Task: estimate the DFT-r2SCAN result for CuLaN2Sr [C2/m, no. 12].
Answer: calculated smallest valence-to-conduction band separation at the same k-point 0.30 eV

Task: estimate the DFT-HSE06 result for GdRuO3 [Pnma].
Answer: calculated smallest valence-to-conduction band separation at the same k-point 1.79 eV, mass per unit volume 8.72 g cm⁻³ and decomposition energy ΔEd (compound minus competing phases) 31 meV per atom

Q: What does DFT-r2SCAN give for rhombohedral K2O3Sn2?
A: The calculated smallest valence-to-conduction band separation at the same k-point is 1.36 eV.

Q: What does DFT-HSE06 give for AgF4Tl [C2/c, no. 15]?
A: The calculated smallest valence-to-conduction band separation at the same k-point is 1.29 eV and the calculated Eg (with SOC) is 1.17 eV.

Task: estimate the DFT-HSE06 result for AgInS4Zn2 [I-42m, no. 121].
Answer: calculated smallest valence-to-conduction band separation at the same k-point 2.18 eV

Task: estimate the r2SCAN+U result for Ni3SiO5 [P21/m].
Answer: calculated smallest valence-to-conduction band separation at the same k-point 3.15 eV

Q: What does DFT-HSE06 give for CaI4Li4Te [P3m1, no. 156]?
A: The calculated smallest valence-to-conduction band separation at the same k-point is 4.13 eV and the calculated Eg (with SOC) is 3.42 eV.

Q: What does r2SCAN+U give for NiO6SiY2 [I4_1/acd, no. 142]?
A: The calculated smallest valence-to-conduction band separation at the same k-point is 4.06 eV.

Task: estimate the HSEsol result for F11N2O13PSZr4 [P1, no. 1].
Answer: calculated smallest valence-to-conduction band separation at the same k-point 4.41 eV, calculated Eg (with SOC) 4.40 eV, mass per unit volume 2.25 g cm⁻³ and decomposition energy ΔEd (compound minus competing phases) 68 meV per atom

Task: estimate the r2SCAN+U result for BaGaO4Y [Pnma, no. 62] (NM calculation).
Answer: calculated smallest valence-to-conduction band separation at the same k-point 3.74 eV

Q: What does DFT-r2SCAN give for SrInRuO5 [P21/c]?
A: The calculated smallest valence-to-conduction band separation at the same k-point is 1.21 eV.

Task: estimate the DFT-HSE06 result for BiICl2 [Cmcm].
Answer: calculated smallest valence-to-conduction band separation at the same k-point 2.98 eV and calculated Eg (with SOC) 2.08 eV

Task: estimate the r2SCAN+rVV10 result for CCl7Tc [C2/m, no. 12].
Answer: calculated smallest valence-to-conduction band separation at the same k-point 1.62 eV

Q: What does DFT-HSE06 give for Bi2O6W [Aea2, no. 41]?
A: The calculated smallest valence-to-conduction band separation at the same k-point is 3.55 eV, the calculated Eg (with SOC) is 3.52 eV, the mass per unit volume is 9.12 g cm⁻³ and the decomposition energy ΔEd (compound minus competing phases) is -37 meV per atom.
Experiment gives Bi2O6W (Pca21) a density of 9.5 g/cm³.

Task: estimate the r2SCAN+rVV10 result for MoO7ScV [P2_1/c, no. 14].
Answer: calculated smallest valence-to-conduction band separation at the same k-point 3.56 eV

Q: What does DFT-HSE06 give for Pr5As2O10Cl [C2/m] (remark: 4f levels left out)?
A: The calculated smallest valence-to-conduction band separation at the same k-point is 4.52 eV.

Q: What does DFT-HSE06 give for BiCuO2 [R-3m, no. 166]?
A: The calculated smallest valence-to-conduction band separation at the same k-point is 2.97 eV.

Task: estimate the DFT-r2SCAN result for Nd2O9Tb4 [C2/m, no. 12] (remark: 4f levels left out).
Answer: calculated smallest valence-to-conduction band separation at the same k-point 4.51 eV

Q: What does r2SCAN+U give for Cu2O4Se [P4_1, no. 76]?
A: The calculated smallest valence-to-conduction band separation at the same k-point is 1.77 eV.
As measured, Cu2O4Se (P213) has an optical gap of 2.5 eV (roughly, the onset of charge-transfer excitations, at 15 K, by spectroscopic ellipsometry, on a single crystal).

Q: What does DFT-HSE06 give for CdGaAsS [R3m]?
A: The calculated smallest valence-to-conduction band separation at the same k-point is 1.39 eV and the calculated Eg (with SOC) is 1.29 eV.

Q: What does DFT-HSE06 give for Ag2N2SeTeTh2 [R3m, no. 160]?
A: The calculated smallest valence-to-conduction band separation at the same k-point is 0.94 eV.

Task: estimate the r2SCAN+rVV10 result for Bi2GeSe5 [P21/c].
Answer: calculated smallest valence-to-conduction band separation at the same k-point 0.95 eV

Task: estimate the DFT-HSE06 result for K3LiGe4 [Pnma].
Answer: calculated smallest valence-to-conduction band separation at the same k-point 1.63 eV and calculated Eg (with SOC) 1.59 eV

Q: What does DFT-r2SCAN give for O4PdY2 [Pbca, no. 61] (NM calculation)?
A: The calculated smallest valence-to-conduction band separation at the same k-point is 0.76 eV.

Q: What does DFT-HSE06 give for Bi11Fe12K4LiO38 [F-43m, no. 216]?
A: The calculated smallest valence-to-conduction band separation at the same k-point is 2.33 eV.

Task: estimate the DFT-HSE06 result for CaS4Y2 [I-4m2, no. 119].
Answer: calculated smallest valence-to-conduction band separation at the same k-point 2.03 eV

Task: estimate the r2SCAN+U result for BaF7LaMn [Pc, no. 7].
Answer: calculated smallest valence-to-conduction band separation at the same k-point 4.54 eV

Task: estimate the r2SCAN+rVV10 result for Al2F4Se [Amm2, no. 38].
Answer: calculated smallest valence-to-conduction band separation at the same k-point 1.86 eV

Q: What does r2SCAN+rVV10 give for O3STe2 [P2_1, no. 4]?
A: The calculated smallest valence-to-conduction band separation at the same k-point is 1.17 eV.

Task: estimate the DFT-HSE06 result for CaO24Re4V6 [R-3, no. 148].
Answer: calculated smallest valence-to-conduction band separation at the same k-point 1.93 eV, mass per unit volume 4.54 g cm⁻³ and decomposition energy ΔEd (compound minus competing phases) 64 meV per atom

Q: What does r2SCAN+rVV10 give for O7SbTa2 [P1, no. 1]?
A: The calculated smallest valence-to-conduction band separation at the same k-point is 3.06 eV.

Q: What does DFT-HSE06 give for As4MgSiSnZn [I-4, no. 82]?
A: The calculated smallest valence-to-conduction band separation at the same k-point is 1.63 eV.